When LaAsO4 (I4_1/amd, tetragonal) (16 GPa) is calculated with LDA (remark: without LO-TO splitting), the highest optical phonon frequency at Γ is 938 cm-1. We ran rigid-ion Morse (force field) on SnTiCaSrO6 (P4mm, tetragonal) (remark: without LO-TO splitting) and found that its highest optical phonon frequency at Γ is 798 cm-1. We ran PBEsol on Mg3As2 (Pn-3m, cubic) ((001) in-plane biaxial strain of +2.4%) (remark: without LO-TO splitting) and found that its highest optical phonon frequency at Γ is 356 cm-1. We ran LDA on rock-salt AgCl (Fm-3m, cubic) (remark: without LO-TO splitting) and found that its highest optical phonon frequency at Γ is 131 cm-1. Measurements on it find a highest zone-centre phonon of 105 cm⁻¹ (290 K, far-infrared reflection).